Compound & Space group & Method & Cell volume per atom [Å^3/atom] & experimental value \\
\hline
CaSrO$_{2}$ & P4/mmm & DFT-r2SCAN & 16 & - \\
lanthanum iodide (LaI$_{3}$) & Cmcm & r2SCAN+rVV10 & 39 & - \\
sodium yttrium bromide (Na$_{3}$YBr$_{6}$) & P2$_{1}$/c & r2SCAN+rVV10 & 29 & - \\
vanadium monosulfide (VS) & P6$_{3}$/mmc & DFT-r2SCAN & 16 & volume 14.21 Å³/atom (diffraction) \\
Cr$_{4}$MnCuSe$_{8}$ & F$\bar{4}$3m & DFT-r2SCAN & 21 & - \\
knorringite (Cr$_{2}$Mg$_{3}$Si$_{3}$O$_{12}$) & - & r2SCAN+U & 10 & volume 9.86 Å³/atom (diffraction) \\
ScAg$_{2}$YO$_{4}$ & P$\bar{3}$m1 & DFT-r2SCAN & 15 & - \\
InCuSiS$_{4}$ & I$\bar{4}$ & DFT-r2SCAN & 22 & - \\